Formula  Symmetry  Case  Functional  Volume [Å³ per atom]  lab value
orthorhombic Ba-Au compound BaAu$_2$  Pnma  -  DFT (PBE)  30.2  BaAu2 (P6/mmm): volume = 27.44 Å³/atom (diffraction)
Zr2IrAl3  R-3m  -  r2SCAN meta-GGA  17.0  -
orthorhombic rubidium sodium hydride RbNa$_2$H$_3$  Immm  -  r2SCAN meta-GGA  18.3  -
orthorhombic MnHPO$_4$·H$_2$O  Ama2  -  DFT (PBEsol)  9.7  -
orthorhombic calcium nickel silicide Ca$_2$NiSi$_2$  Cmcm  -  r2SCAN meta-GGA  21.2  -
tetragonal GaNa$_2$BO$_4$  I$\bar{4}$  -  r2SCAN meta-GGA  10.6  -
orthorhombic yttrium germanide Y$_3$Ge  Cmcm  -  r2SCAN meta-GGA  28.6  -
rhombohedral cobalt platinum hydride CoPtH$_2$  R$\bar{3}$m  -  r2SCAN meta-GGA  8.4  -
rhombohedral thulium cobalt nickel boride Tm$_3$Co$_3$Ni$_4$B$_2$  R3m  -  DFT (PBE)  12.9  -
cubic Os-Hf-Sn compound Os$_2$HfSn  Fm$\bar{3}$m  -  r2SCAN meta-GGA  16.7  -
monoclinic I$_2$O$_5$  C2/c  -  r2SCAN+D4  16.5  -
tetragonal iron chromium oxide Fe$_2$CrO$_6$  I4$_1$22  -  DFT (PBE)  35.8  -
Tl6Co2Cl11  P1  -  r2SCAN+U  28.4  -
monoclinic sodium cobalt pyrophosphate (Na2CoP2O7)  C2/c, No. 15  -  r2SCAN meta-GGA  11.4  -
V2NiP  I-42m  -  DFT (PBE)  12.2  -
K3P  P63/mmc  -  r2SCAN meta-GGA  35.0  -
cubic TiSrO$_3$  Pm$\bar{3}$m  -  r2SCAN+U  12.0  volume = 11.91 Å³/atom (diffraction)
tetragonal potassium copper iron fluoride K$_2$CuFeF$_6$  I4/mmm  -  r2SCAN meta-GGA  13.7  -
rhombohedral Fe$_2$Rb$_2$O$_3$Se  R32  -  r2SCAN meta-GGA  21.3  -
tetragonal Th-Pt-In compound Th$_2$Pt$_2$In  P4/mbm  -  DFT (PBE)  24.4  -
tetragonal cesium mercury telluride Cs$_2$HgTe$_2$  I4/mmm  non-spin-polarized  DFT (PBE)  59.1  -
(C3N3Cl3)(CCl4)  R3m  -  r2SCAN+D4  21.9  -
monoclinic zirconium tin antimonide Zr$_2$SnSb$_3$  P2$_1$/m  -  r2SCAN meta-GGA  24.1  -
cubic zinc sulfide ZnS  Pm$\bar{3}$n  -  r2SCANh  24.4  ZnS (8-layer polytype, P63mc): volume = 19.71 Å³/atom (diffraction)
CsLa2Br4Cl  I4/mcm  -  HSE06+D3  30.8  -
LiBaAlAs2  I-4m2  -  r2SCAN meta-GGA  23.0  -
rhombohedral Sb$_2$Se$_3$  -  -  r2SCAN meta-GGA  28.3  Sb2Se3 (Pnma): volume = 27.09 Å³/atom (diffraction)
V2ClF5  Imm2  -  r2SCAN meta-GGA  14.2  -
Mn2FeIr5B2  P4/mbm  -  r2SCAN meta-GGA  12.7  -
NdIrSi  P213  -  DFT (PBE)  21.4  -
cubic W-Mn compound WMn  Pm$\bar{3}$m  -  r2SCAN meta-GGA  13.9  -
cubic scandium nickel antimonide ScNi$_4$Sb  F$\bar{4}$3m  -  r2SCAN meta-GGA  13.4  -